GaAl2As3 (space group P3m1), (11-20) surface, 6.0 Å film by r2SCAN+D4 (remark: doubtful: it includes the strain energy of another functional's geometry) => γ_surf 0.97 J m-2
Cu4 Si2 Zr3 (space group P31m), Siᵢ[0], 27-atom cell, from the pure elements by DFT (PBEsol) => defect formation energy 2.16 eV
paraguanajuatite (bismuth(III) selenide), sheet, 1 layer by DFT (LDA) => IP 6.24 eV
orthorhombic tantalum(V) nitride, (001) surface, 15.5 Å film by PET-OMAD-S (machine-learned potential) => γ_surf 1.97 J m-2
CuInO₂ (copper indium oxide) (space group P3m1), (112̄0) surface, 3.5 Å film by DFT (PBE) => electron affinity (EA) 4.17 eV
Al2 As2 Ga1 In2 Sb3 (space group Pm) by DFT (r2SCAN) (remark: doubtful: the gap is so narrow that the bands may be inverted) => CBM effective mass 0.04 m_e
Pt3PdSi4 (space group Pm), As substituting for Si (site 1 of 4), 6.25% As by DFT (PBE) => cell length a 5.669 Å, lattice constant b 3.613 Å, lattice parameter c 6.040 Å, ⟨dNN⟩ (dopant site, 8-fold coordination) 2.709 Å, per-atom volume change ΔV/V0 1.094 %
Sr2ZnTeO6 (space group Fm-3m) by DFT (PBEsol) => isotropic shear modulus μ (Hill approximation) 73.23 GPa, isotropic Young's modulus in the Voigt–Reuss–Hill (VRH) scheme 187.4 GPa, c11 224.8 GPa, c12 100.0 GPa, c44 81.50 GPa, highest Γ-point phonon frequency of the simulation cell 756.6 cm-1
B2 N1 P1, sheet by MACE-MPA-0+D3(BJ) (machine-learned potential) => mean in-plane stiffness (2D Young's modulus) 82.69 N/m
Co3 Si4 V2 (space group P3̄m1), Siᵢ[0], 36-atom cell by DFT (PBEsol) => largest host-atom relaxation distance 2.276 Å
HgTe (mercury telluride), (110) film, about 12 Å thick by revTPSS => electron affinity (EA) 4.31 eV
In2 Ni3 Sb2 (space group C2/m), (001) surface, 5.1 Å film by DFT (r2SCAN) => calculated band-gap energy 0.00 eV
Al3 As3 Bi1 Ga1 (space group R3m), Vac_Al[0] (next to 1 As and 3 Bi), 32-atom cell by DFT (r2SCAN) => average nearest-neighbor outward relaxation at the defect site -0.296 Å, largest host-atom relaxation distance 0.360 Å
H3 Mg1 Tl1 (space group Pm3̄m), Zn_Tl, 1 in 8 by DFT (PBE) (remark: doubtful) => net μ_spin per cell 0.407 μ_B, maximum local spin moment 0.135 μ_B
bct indium, (100) surface, 10.1 Å film by rev-vdW-DF2 => work function 3.90 eV [experiment: In (tetragonal, I4/mmm): work function 4.12 eV]
F6 O4 Pb1 Zr3 (space group Fm3̄m) by HSE06@PBE => calculated band-gap energy 4.24 eV
Ge1 S1 Se5 Sn2, sheet by DFT (r2SCAN) => cell length a 3.739 Å, lattice constant b 19.40 Å, thickness d from the bottommost to the topmost atom 3.220 Å
Cu5 Ni1 (space group C2/m), (100) surface, 6.1 Å film by DFT (PBE) => work function 4.79 eV
Al5 W1 (space group P6₃22), (101̄0) surface, 8.4 Å film by DFT (LDA) => mean nearest-neighbor separation 2.638 Å, separation of the film's two opposite outermost atomic planes 7.104 Å, min. internuclear distance 2.569 Å
Ge3 S1 Se1 Te1 (space group Cm), Ge_Se[0], 24-atom cell by DFT (PBEsol) => calculated HOMO-LUMO gap 0.000 eV
CoNiCu4 (space group R-3m), Ga substituting for Ni, 1 in 4 by DFT (PBEsol) => substitutional energy -0.92 eV
Ir1 La1 Si3 (space group I4mm), (100) surface, 8.6 Å film by DFT (r2SCAN) => work function 4.08 eV
B4 Co1 Ir10 Mg4 Ni1 (space group P4/m) by r2SCAN+rVV10 => total magnetic moment per atom 0.21 μ_B/atom
Zr5C2N3 (space group C2/m), (100) surface, 10.9 Å film by DFT (r2SCAN) (remark: doubtful: it includes the strain energy of another functional's geometry) => γ_surf 2.04 J m-2
SbAlSe3 (space group P3m1), Ti substituting for Sb, 25% Ti by HSEsol (remark: doubtful) => calculated maximum bandgap in the neighbourhood of the Fermi energy 1.240 eV, net μ_spin per cell 1 μ_B, maximum local spin moment 0.871 μ_B
Br1 P1 Zn2 (space group R3m), sheet, 3 layers by PBE+D3(BJ) => cleavage energy Ecl 0.32 J m-2
demicheleite-(I) (bismuth sulfoiodide), (010) surface, 8.4 Å film by DFT (PBEsol) => calculated minimum direct band gap 1.945 eV [experiment: bulk BiSI (Pnma): smallest direct gap 1.63 eV (room-temperature photoluminescence peak)]
S1 Se1 Sn1 (space group P3m1), sheet, 3 layers by PET-MAD-S 1.6+D3(BJ) (machine-learned potential) => cleavage energy Ecl 0.32 J m-2
ordered Sc₀.₆In₀.₄N (space group C2/m) by DFT (PBEsol) (remark: doubtful) => hole conductivity effective mass (directional harmonic mean) 0.802 m_e
Sc₂O₃ (scandia) (space group R3̄), (112̄0) surface, 8.1 Å film by DFT (PBEsol) => IP 6.39 eV
C3 Mo1 Si2 (space group P3m1), Sb_Si (site 1 of 2), 12.5% Sb by DFT (PBE) => cell length a 3.140 Å, lattice parameter c 8.224 Å, ⟨dNN⟩ (dopant site, 4-fold coordination) 2.104 Å, per-atom volume change ΔV/V0 3.470 %
RuS₂ (ruthenium disulfide) (space group Pnnm), (100) surface, 9.0 Å film by DFT (PBEsol) => mean nearest-neighbor separation 2.194 Å, separation of the film's two opposite outermost atomic planes 8.411 Å, min. internuclear distance 2.103 Å